PdSn4 (Ccce) / vdW-DF-C09 / volume: 24.3 Å³/atom; vs experimental value: volume = 23.55 Å³/atom (diffraction)
Sc2Zn5Cd (Amm2) / DFT (r2SCAN) / volume: 17.1 Å³/atom
SrBi2S4 (R3m) / MACE-MPA-0+D3(BJ) (machine-learned potential) / volume: 26.0 Å³/atom
ZrCrSb (Pnma), -0.8% uniaxial strain along [010] / DFT-PBEsol / volume: 18.7 Å³/atom
MgHF (I41md) / PET-MAD-S 1.6 (machine-learned potential) / volume: 10.6 Å³/atom
Fe3Ge (Pm-3n) / DFT (r2SCAN) / volume: 12.4 Å³/atom; vs experimental value: Fe3Ge (P63/mmc): volume = 12.21 Å³/atom (diffraction)
ZnTl2CdF6 (P4/mmm), at 3 gigapascals / SevenNet-0 (machine-learned potential) / volume: 15.8 Å³/atom
FeIr2Ga (Fm-3m), at 6 GPa / DFT-PBEsol / volume: 13.2 Å³/atom